First-principles data

CsCl-type RuTi
functional: GGA-PBE
volume per atom: 14.6 Å³ per atom
lab value: volume 14.42 Å³/atom (diffraction)

cubic rubidium hexafluorogermanate, in the unit cell of Rb2PdF6
functional: GW (G0W0@PBE)
calculated smallest direct gap: 10.65 eV

stishovite (silica)
functional: HSE06@PBE
calculated smallest direct gap: 7.534 eV
lab value: optical gap 8.75 eV (single crystal, 290 K, optical absorption threshold)

NiAs-type CuSn (P63/mmc, No. 194), pressurized to 2 GPa
functional: vdW-DF-cx
DOS near E_F (about ±0.2 eV): 0.313 states/eV per atom
⟨v_F⟩: 11.53 10⁵ m/s

tetragonal AlW2Ti (P4/mmm, No. 123)
functional: GGA-PBE
volume per atom: 15.9 Å³ per atom

zinc blende cadmium sulfide
functional: PET-OMat-S (machine-learned potential)
energy difference ΔE with respect to the wurtzite phase: 1.19 meV/atom

AlAs (aluminum arsenide), +1.5% equibiaxial strain in (110)
functional: CHGNet 0.3.0 (machine-learned potential)
strain energy per atom: 1.451 meV/atom
mean in-plane stress σ_∥ (positive = tensile): 0.673 GPa

rhombohedral nickel subsulfide
functional: GGA-PBEsol
remark: without LO-TO splitting
highest Γ-point phonon frequency: 368 cm^-1
lab value: highest zone-centre phonon 351 cm⁻¹ (Raman)

cubic In4SbN3 (P-43m, No. 215)
functional: GGA-PBEsol
bulk modulus: 93 GPa

TaInN2 (P3m1)
functional: HSE06+D3(BJ)-ATM
calculated smallest direct gap: 0.442 eV

In2GaAsSb2 (I-4m2)
functional: r²SCAN
density: 5.548 g cm⁻³
mean distance to the closest neighbouring atom: 2.672 Å
a-axis lattice constant: 4.428 Å
c: 18.86 Å
average of the 4 shortest interatomic distances from the Ga site: 2.673 Å

rhombohedral B2PSb (R3m, No. 160), -1.5% [0001] uniaxial strain
functional: GGA-PBEsol
conduction-band effective mass: 0.32 m₀

rutile SnO2 (P42/mnm), -3% biaxial strain in the (001) plane
functional: LDA (VWN)
calculated band gap: 1.15 eV
lab value: unstrained SnO2 (P42/mnm): band gap 3.6 eV (300 K, optical)

Al2BSb3 (I-4m2)
functional: GGA-PBEsol
remark: without LO-TO splitting
highest Γ-point phonon frequency: 502 cm^-1

SiGe (P-6m2), +3.6% biaxial strain in the (0001) plane
functional: r²SCAN
volume per atom: 22.7 Å³ per atom

monoclinic Bi3Mg4Ba2As (Cm, No. 8)
functional: DFT-LDA
ΔH_f: -0.73 eV/atom